YRuRh2B in P4/mmm by r2SCAN => mean Bader basin volume V_Bader of Y 13.2 Å³, mean Bader basin volume V_Bader of Ru 17.6 Å³, mean Bader basin volume V_Bader of Rh 17.6 Å³, mean Bader basin volume V_Bader of B 6.7 Å³
TaV2B6 in P6/mmm by r2SCAN => optical reflectivity R at 450 nm 43 %, optical reflectivity R at 550 nm 58 %, optical reflectivity R at 633 nm 62 %, optical reflectivity R at 650 nm 63 %
CaPd3Ti4O12 in Im-3 by r2SCAN => 11 component of the elastic stiffness tensor in Voigt notation 405 GPa, 12 component of the elastic stiffness tensor in Voigt notation 146 GPa, 44 component of the elastic stiffness tensor in Voigt notation 94.2 GPa
BiTaTe2 in P1 by r2SCAN+rVV10 => electronic DOS at the Fermi energy 0.28 per eV per atom
Na3V(BO3)(PO4) in P21/m by r2SCAN+U shifted to the HSE06 gap => static index of refraction (electronic only) 1.63, electronic dielectric constant 2.66, refractive index at 589 nm 1.65, long-wavelength birefringence 0.081, birefringence (λ = 589 nm) 0.091, reciprocal dispersive power 44
C2H10Ga2Ge4N2O12 in P-1 by r2SCAN+rVV10 => 11 component of the elastic stiffness tensor in Voigt notation 102 GPa, 12 component of the elastic stiffness tensor in Voigt notation 32.7 GPa, 13 component of the elastic stiffness tensor in Voigt notation 45.1 GPa, 22 component of the elastic stiffness tensor in Voigt notation 69.5 GPa, 23 component of the elastic stiffness tensor in Voigt notation 23.4 GPa, 33 component of the elastic stiffness tensor in Voigt notation 96.9 GPa
Ba2PtZrO6 in Fm-3m by r2SCAN => electron effective mass m* 0.45 m₀
LaScNi2Ge2 in P-3m1 by r2SCAN => ρλ product along the least favorable axis 18.9 ×10⁻¹⁶ Ω m²
Tl2UZrO6 in Fm-3m by r2SCAN shifted to the HSE06 gap => static index of refraction (electronic only) 2.41, electronic dielectric constant 5.79, refractive index at 589 nm 2.58, E_onset (direct absorption, α = 1/μm) 2.29 eV, theoretical E_onset − Eg 0.22 eV, E_onset (direct absorption, α = 10/μm) 2.84 eV
Gd2S3-type Sc2O3 in Pnma by r2SCAN => bulk modulus 182 GPa; vs expt.: Sc2O3 (Ia-3): bulk modulus 189 GPa (powder, equation of state)
Ba6As2PTe in P21/c by r2SCAN+rVV10 => formation energy -1.3 eV atom⁻¹
Zr2NbAu in P4/mmm by r2SCAN => electronic DOS at the Fermi energy 0.94 per eV per atom
Ba6Sr2Pd in Fm-3m by r2SCAN => formation energy -0.2 eV atom⁻¹
FrMgNiF6 in Imma by r2SCAN+U => maximum sphere-projected spin moment 0.90 μB, energy of the lowest competing magnetic order relative to the lowest altermagnetic order -0.7 meV per magnetic atom
Nb2CuGa in P4/mmm by r2SCAN => real part of the dielectric function at 633 nm 1.0, ε″(633 nm) 20
stannite Cu2CdGeS4 by r2SCAN shifted to the HSE06 gap => ordinary index no at 589 nm (E ⊥ c) 2.89, index of refraction along c at a wavelength of 589 nm 3.06